* tetragonal EuAl$_{4}$ (I4/mmm, #139): DFT (r2SCAN) V/N 21.0 Å^3/atom
* triclinic Cu$_{5}$Cr$_{2}$O$_{10}$ (P$\bar{1}$, #2): r²SCAN+U V/N 11.8 Å^3/atom
* hexagonal VMoSe$_{2}$S$_{2}$ (P$\bar{6}$m2, #187): r²SCAN+rVV10 V/N 19.1 Å^3/atom
* monoclinic RbMgCdF$_{6}$ (C2/m, #12): DFT (r2SCAN) V/N 15.1 Å^3/atom
* orthorhombic PrCoAl$_{4}$ (Pmma, #51): DFT (r2SCAN) V/N 17.7 Å^3/atom
* Fr3BiO4 (P-1): r²SCAN+rVV10 V/N 25.0 Å^3/atom
* tetragonal K$_{2}$CdGeSe$_{4}$ (I$\bar{4}$2m, #121): r²SCAN+rVV10 V/N 26.9 Å^3/atom
* rhombohedral Mg$_{2}$CoF$_{6}$ (R3, #146): r²SCAN+U V/N 12.0 Å^3/atom
* orthorhombic Ba$_{2}$InZrS$_{5}$ (Cmc2$_{1}$, #36): r²SCAN+rVV10 V/N 25.5 Å^3/atom
* orthorhombic Sr$_{2}$AgP (Cmcm, #63): r²SCAN+rVV10 V/N 31.9 Å^3/atom
* orthorhombic Ba$_{2}$PtSi (Amm2, #38): DFT (r2SCAN) V/N 31.4 Å^3/atom
* orthorhombic Sr$_{2}$Zn$_{5}$Ge$_{3}$ (Ibam, #72): DFT (r2SCAN) V/N 19.9 Å^3/atom
* monoclinic Mg$_{3}$Pd$_{2}$Si (C2/m, #12): DFT (r2SCAN) V/N 17.6 Å^3/atom
* RuAg2Cl6 (P-1): r²SCAN+rVV10 V/N 22.0 Å^3/atom
* rhombohedral Rb$_{4}$ScU$_{3}$S$_{8}$ (R$\bar{3}$m, #166): r²SCAN+rVV10 V/N 27.1 Å^3/atom
* monoclinic In(NO$_{3}$)$_{3}$·5H$_{2}$O (C2/c, #15): r²SCAN+rVV10 V/N 9.3 Å^3/atom [experiment: InH10N3O14 (P21/c): volume = 9.53 Å³/atom (100 K, diffraction)]